LAK gives Pd [Fm-3m, cubic] (+0.8% biaxial strain in the (110) plane) a DOS near E<sub>F</sub> (about ±0.2 eV) of 2.349 states/eV per atom, an avg. Fermi velocity v<sub>F</sub> of 2.570 10⁵ m/s, a polarization-averaged intraband plasma energy of 6.491 eV, a product of resistivity and electron mean free path, averaged over directions of 5.264 10⁻¹⁶ Ω m², a strain energy per atom of 1.037 meV/atom and an average in-plane normal stress (+ tensile, − compressive) of 1.258 GPa. When unstrained Pd (Fm-3m) is measured, the plasma energy is 5.67 eV (from infrared Drude fit, optical).
vdW-DF3-opt1 predicts that Mg3ZnS2SeTe [Pm] has a heat of formation of -1.17 eV per atom.
HSE06 predicts that Ta<sub>2</sub>MoGa [P4/mmm, tetragonal] has a heat of formation of -0.24 eV per atom.
r²SCAN gives HfCuZn<sub>4</sub> [P6/mmm, hexagonal] a DOS near E<sub>F</sub> (about ±0.2 eV) of 0.375 states/eV per atom, a polarization-averaged intraband plasma energy of 5.842 eV, a Drude plasma frequency for light polarized in the basal plane of 5.021 eV, an intraband plasma frequency ω<sub>p</sub> (E ∥ c) of 7.207 eV, a product of resistivity and electron mean free path, averaged over directions of 10.99 10⁻¹⁶ Ω m² and a product of resistivity and electron mean free path in the ab plane of 13.91 10⁻¹⁶ Ω m².
SG4 predicts that BaAl<sub>2</sub>S<sub>4</sub> [I422, tetragonal] has a bulk modulus B<sub>0</sub> of 35 GPa.
r2SCAN+rVV10 gives PbClI [P3m1, trigonal] (on the lattice of CaClI) (remark: without LO-TO splitting) a highest Γ-point phonon frequency of 173 cm⁻¹.
r²SCAN gives hexagonal GaN a cell volume per atom of 11.4 Å³/atom. Experiment gives it a volume of 11.52 Å³/atom (diffraction).
HSEsol+SOC gives PdAuAgIn [Pmmm] (on the lattice of PdAuCuIn) a DOS near E<sub>F</sub> (about ±0.2 eV) of 0.312 states/eV per atom and an avg. Fermi velocity v<sub>F</sub> of 8.939 10⁵ m/s.
optB88-vdW gives Sc<sub>3</sub>In<sub>3</sub>HfSe<sub>8</sub> [R-3m, rhombohedral] (remark: doubtful: it includes the strain energy of another functional's geometry) a heat of formation of -1.29 eV per atom.
PBEsol gives ZrTa<sub>2</sub>Ru<sub>3</sub> [P4/mmm, tetragonal] an out-of-plane (c-axis) ρλ product of 7.494 10⁻¹⁶ Ω m².
MS1 gives low-pressure Mg<sub>3</sub>BN<sub>3</sub> a cell volume per atom of 12.4 Å³/atom. When it is measured, the volume is 12.46 Å³/atom (diffraction).
HSE06 gives CsRbK<sub>2</sub>S<sub>2</sub> [P4mm, tetragonal] a calculated band gap of 3.10 eV.
AM05 predicts that TiMo2Si2C5 [R3m] has a DOS near E<sub>F</sub> (about ±0.2 eV) of 0.422 states/eV per atom.
HSE06 predicts that WN2 [Fd-3m] has a calculated direct gap E<sub>g</sub>,dir of 1.352 eV.
HSE06 gives Y<sub>6</sub>C<sub>3</sub>Se<sub>2</sub>S [C2/m, monoclinic] (+0.5% biaxial strain in the (001) plane) a calculated direct gap E<sub>g</sub>,dir of 0.860 eV.
PBEsol gives Mg2SeTe [R3m] (-2.4% biaxial strain in the (0001) plane) a cell volume per atom of 28.8 Å³/atom.
MACE-MPA-0 (machine-learned potential) gives Cd<sub>5</sub>S<sub>2</sub>SeTe<sub>2</sub> [C2/m, monoclinic] a cell volume per atom of 24.9 Å³/atom.
r²SCAN predicts that Ba<sub>5</sub>Sr<sub>3</sub>Au<sub>4</sub> [Cm, monoclinic] has a heat of formation of -0.55 eV per atom.
OFR2 gives Ir7Ga [Fm-3m] (remark: doubtful: it includes the strain energy of another functional's geometry) a heat of formation of -0.08 eV per atom.
r²SCAN gives MgSnP<sub>2</sub>O<sub>8</sub> [C2/m, monoclinic] (-1.5% biaxial strain in the (100) plane, other dimensions held) a mean nearest-neighbor separation of 1.603 Å, a distance from magnesium to the closest atom in its first coordination shell of 1.959 Å and a distance from magnesium to the furthest atom in its first coordination sphere of 2.159 Å.
HSE06 gives CSi<sub>11</sub> [P3m1, trigonal] (remark: doubtful: it includes the strain energy of another functional's geometry) a heat of formation of 0.19 eV per atom.
PBEsol predicts that fluorite-type AuAl<sub>2</sub> (+1.2% biaxial strain in the (001) plane) has a DOS near E<sub>F</sub> (about ±0.2 eV) of 0.306 states/eV per atom, an avg. Fermi velocity v<sub>F</sub> of 10.75 10⁵ m/s, a strain energy per atom of 1.911 meV/atom and an average in-plane normal stress (+ tensile, − compressive) of 1.475 GPa.
r²SCAN predicts that MgTiO<sub>3</sub> [R32, rhombohedral] has a heat of formation of -3.03 eV per atom. Experimentally, MgTiO3 (R-3) has a formation enthalpy of -1573.6 kJ/mol, or -3.2619 eV/atom.
PBEsol predicts that Mg4Se3Te [Cm] has an average electron effective mass of 0.19 m_0.